With HSE06, we obtain for BaTi$_{2}$O$_{5}$ [C2] a calculated energy band gap of 3.7 eV. When it is measured, the band gap is 3.4 eV (single crystal, optical absorption edge).

Calculations on Ba$_{3}$Ga$_{3}$TaSi$_{2}$O$_{14}$ [P321] with r2SCAN yield a calculated energy band gap of 4.5 eV.

Calculations on RbZn$_{4}$P$_{3}$ [P4/mmm] with DD-r2SCANH with spin-orbit coupling yield a calculated energy band gap of 1.1 eV.

With r2SCAN, we obtain for Sr15Ge16IrO48 [I-42m] (remark: without spin-orbit coupling) a calculated energy band gap of 0.1 eV.